compound & symmetry & system & theory & remark & result & measured \\
\hline
trigonal InAl$_2$N$_3$ & P$\bar{3}$m1 & under uniaxial strain of +0.8% in the [11$\bar{2}$0] direction & optB88-vdW & - & mean atomic volume 10 Å³ per atom & - \\
BaZnTe2O7 & Ama2 & under 5 GPa & DFT-HSE06 & - & mean atomic volume 14 Å³ per atom & BaZnTe2O7 (Ama2) at ambient pressure: volume 14.12 Å³/atom (296 K, diffraction) \\
rhombohedral In$_2$Al$_2$PSb$_3$ & R3m & - & GAM & - & electronic density of states near the Fermi level (within about 0.2 eV) 0.056 states/eV per atom & - \\
hexagonal TeAsI & P6$_3$mc & - & DFT (LDA) & - & incompressibility 30 GPa & - \\
rhombohedral Na$_2$PbHgCl$_6$ & R3 & - & DFT-HSE06 & - & ΔH$_f$ -1.3 eV/atom & - \\
K2Ba2BiSb & P-4m2 & -2.25% biaxial strain in the (100) plane & DFT-r2SCAN & without LO-TO splitting & highest phonon wavenumber at q = 0 (without LO–TO splitting) 132 cm^-1 & - \\
Hf2GaSb3 & P-4m2 & at 4.5 GPa & DFT-r2SCAN & - & lattice parameter a 3.855 Å; c 8.572 Å; volumetric mass density 10.32 g/cm³; mean nearest-neighbour (NN) spacing 2.862 Å; shortest Hf–X distance (X in the first shell) 2.930 Å; longest Hf–neighbour distance in the first coordination sphere 3.041 Å & Hf2GaSb3 (P-4m2) at ambient pressure: a = 3.898, c = 8.627 Å (X-ray powder diffraction) \\
monoclinic Ba$_2$MgCdZn$_2$Se$_6$ & C2/m & +1.6% (010) biaxial strain, out-of-plane dimension fixed & DFT-r2SCAN & - & mean nearest-neighbour (NN) spacing 2.668 Å; shortest Zn–X distance (X in the first shell) 2.438 Å; longest Zn–neighbour distance in the first coordination sphere 2.519 Å & - \\
trigonal PdAuIn$_2$ & P$\bar{3}$m1 & - & r²SCAN-L & - & mean atomic volume 22 Å³ per atom & - \\
monoclinic ordered In$_{0.4}$Sc$_{0.6}$N & C2/m & - & DFT-HSE06 & - & calculated E$_{gap}$ 2.3 eV & - \\
V4GaSn & P4/mmm & on the lattice of V4GaGe & SCAN & - & electronic density of states near the Fermi level (within about 0.2 eV) 0.599 states/eV per atom & - \\
tetragonal CsCdAs & P4/nmm & - & LAK & - & ΔH$_f$ -0.5 eV/atom & - \\